Calculated properties

[r2SCAN+U] Mo2O5 [No. 82]: formation energy = -1.9 eV/atom
[r2SCAN+D4] SbSe2 [R-3m]: volume per atom = 26 A^3/atom
[RPBE] FeGaLi2O4 [No. 10], (111) surface plane: Ead of O using RPBE = 2.03 eV
[r²SCAN] Ho2GaSe [Cmcm], neutral Se vacancy (remark: 4f moments left out): M_tot(with vacancy) − M_tot(pristine) = 0.00 μB
[r2SCAN+rVV10] La3OTl [No. 221]: formation energy = -1.6 eV/atom
[r2SCAN+rVV10] O5Sb5Sc9 [No. 85]: formation energy = -2.3 eV/atom
[r2SCAN+rVV10] calcite-type BInO3: interband spacing to the next-higher band at the electron band edge = 3.54 eV, minimum splitting between the top two valence bands near the VBM = 0.20 eV, mh* along the lightest direction = 1.36 mₑ, mh* along the heaviest direction = 3.93 mₑ, depth of the highest opposite-spin valence state below the valence band maximum = 0.00 eV, splitting between the top two valence bands at the VBM = 0.56 eV
[r²SCAN] Ag2O7P2Pb [No. 2], (01-1) surface plane: specific surface energy = 0.3 J/m^2
[r²SCAN] Ir2NiTi [No. 123], (111) surface plane, no spin: vacuum work function = 5.0 eV
[r2SCAN+rVV10] ErFeRu [No. 74], (101) surface plane: specific surface energy = 2.2 J/m^2
[HSE06] Ag8F48IrV7 [No. 2]: theoretical band gap Eg = 1.5 eV
[r²SCAN] MgNi6Si4 [No. 166]: volume per atom = 12 A^3/atom
[HSE06+D3] chalcopyrite AsGa2P: theoretical band gap Eg = 2.0 eV [experiment: AsGa2P (alloy, F-43m): band gap 2.0 eV (300 K)]
[r2SCANh] FeHg8Te12Zn3 [No. 1]: net magnetic moment μ = 0.0 μB per atom
[r²SCAN] AsScSe [No. 129]: volume per atom = 20 A^3/atom
[PBEsol] Al2Fe3Si3 [No. 2]: theoretical smallest direct gap = 0.23 eV [experiment: band gap 0.18 eV (polycrystal, Arrhenius plot of resistivity)]
[r2SCANh] Cd2Mg28O32PbZn [No. 139]: volume per atom = 10 A^3/atom
[HSE06] InTe2 [No. 63]: theoretical band gap Eg = 0.0 eV
[r²SCAN] Ti8O13 [P-1]: volume per atom = 11 A^3/atom
[r2SCAN+rVV10] Ca2SSe [No. 122]: formation energy = -2.1 eV/atom
[r2SCAN+U] FeO [C2/c], (10-1) surface: specific surface energy = 0.8 J/m^2
[HSE06] K2Te3 [Cmc21]: theoretical smallest direct gap = 1.09 eV, theoretical E_gap with SO coupling = 0.88 eV
[r2SCAN+rVV10] RuIrSb4C6O6F26 [P1]: formation energy = -1.9 eV/atom
[G0W0@r2SCAN] Rb2HgSnTe4 [I-42m], start: r²SCAN: minimum direct G0W0 band gap (r2SCAN starting point) = 1.89 eV, difference between the direct and fundamental band gaps (G0W0 from r2SCAN) = 0.27 eV